G₀W₀@r2SCAN gives zircon-type ZrSiO4 (using the r²SCAN-relaxed structure) a theoretical band-gap energy of 7.26 eV. Experimentally, it has a band gap of 6.5 eV (body-centred tetragonal, approximate experimental value). PET-OMATPES (a learned potential that was trained on r2SCAN), at its own relaxed structure and not DFT's gives Mg2Cu (Fddd) an average volume per atom of 17.7 Å^3/atom. Experimentally, Mg2Cu (Fddd) has a volume of 18.22 Å³/atom (diffraction). r2SCAN gives NdGaO3 (Pnma) an average volume per atom of 11.6 Å^3/atom. In the lab, it shows a volume of 11.44 Å³/atom (diffraction). HSE06 predicts that RbBa2P5O15 (Pc) has a lattice parameter along the a axis of 8.763 Å, a b of 7.391 Å, a c lattice constant of 14.050 Å and a lattice angle β of 128.54 °. optB86b-vdW predicts that aluminum antimonide has a longitudinal velocity of sound of 4.69 km/s, a shear wave velocity of 2.65 km/s and a Debye temperature TD of 282 K. In the lab, it shows a longitudinal speed of sound of 4.85 km/s (298 K), a transverse speed of sound of 2.84 km/s and a Debye temperature of 292 K (zincblende, 300 K). B3LYP gives Li2In2GeS6 (Cc) a theoretical band-gap energy of 3.43 eV. In the lab, it shows a band gap of 3.45 eV. r2SCAN gives Cs2W3O9(TeO3) (P63) a cohesive energy of 5.61 eV/atom. RPBE gives cobalt(II) titanate (R-3) a Co spin magnetic moment ms of 2.46 μ_B. As measured, it has an ordered moment of 3.08 μB (ilmenite, for Co, 1.5 K, neutron powder diffraction).